orthorhombic In4PAs2Sb in Pmm2, no. 25 by GGA-PBEsol -> ΔHf -0.15 eV/atom
cubic VTaNbIr in F-43m, no. 216 by r²SCAN -> frequency of the lowest Γ-point optical mode (negative values denote imaginary frequencies) 152.1 1/cm
orthorhombic Al2Ga2P2AsSb in Pmm2, no. 25 by r²SCAN -> ΔHf -0.47 eV/atom
monoclinic Cu2CdSiS2Te2 in C2, no. 5 by DD-r²SCANH -> calculated energy band gap 1.73 eV
anatase TiO2 in I41/amd, -0.8% biaxial strain in the (001) plane by PET-OMat-S (machine-learned potential) -> lattice thermal conductivity at 300 K, averaged over x, y and z 8.066 W/(m K), lattice thermal conductivity perpendicular to the c axis at 300 K 9.788 W/(m K), lattice thermal conductivity κL along c at 300 K 4.624 W/(m K), isotopically pure lattice thermal conductivity κ_pure at 300 K, averaged over x, y and z 8.086 W/(m K) [observed: TiO2 (I41/amd): thermal conductivity 13.9 W/(m K) (film, 345 nm, in the basal plane, 295 K, beam-offset time-domain thermoreflectance), thermal conductivity 4.3 W/(m K) (film, 345 nm, along c, 295 K, time-domain thermoreflectance); TiO2 (anatase, I41/amd): thermal conductivity 5.7 W/(m K) (300 nm polycrystalline sputtered film, through-thickness, electrical conductivity below 3 S/m, pulsed light heating thermoreflectance)]
monoclinic Ag3AlGa2O6 in C2/m, no. 12 by GGA-PBEsol (remark: doubtful) -> average electronic part of the relative permittivity 6.220, n_avg (long-wavelength limit, mean over directions) 2.494
monoclinic LaHf2Cd3In6 in C2/m, no. 12 by MACE-MPA-0 (machine-learned potential) -> frequency of the lowest Γ-point optical mode (negative values denote imaginary frequencies) 51.91 1/cm
MoIrCuAl3 in P2/m by SevenNet-0 (machine-learned potential) (remark: without LO-TO splitting) -> highest phonon wavenumber at q = 0 (without LO–TO splitting) 381 1/cm
monoclinic Mo3SiGe5 in C2, no. 5 by GGA-PBEsol -> aggregate shear-wave velocity VS 3.750 km s⁻¹, Debye characteristic temperature from elastic data 506.6 K
Ge5SSe3Te in R3m by LDA -> mean atomic volume 21.8 Å³/atom
monoclinic Cu2In2SeSTe2 in C2, no. 5 by r²SCAN+D3(BJ)-ATM -> calculated energy band gap 0.24 eV
orthorhombic cobalt monosilicide in Pnma, no. 62 by SevenNet-0 (machine-learned potential) -> mean atomic volume 11.8 Å³/atom
orthorhombic MnGaGe in Fmmm, no. 69 by r²SCAN -> mean atomic volume 15.7 Å³/atom
tetragonal LiCd2AlSe4 in I-4, no. 82, 2 GPa by GGA-PBEsol (remark: without LO-TO splitting) -> highest phonon wavenumber at q = 0 (without LO–TO splitting) 402 1/cm
Ti2Nb in I4/mmm by HSE03+SOC -> near-Fermi-level density of states (DOS, window half-width ≈ 0.2 eV) 1.388 states/eV per atom, Fermi-surface average of vF 3.187 10⁵ m/s
orthorhombic TiGeO4 in Cmmm, no. 65 by DD-r²SCANH -> calculated energy band gap 3.20 eV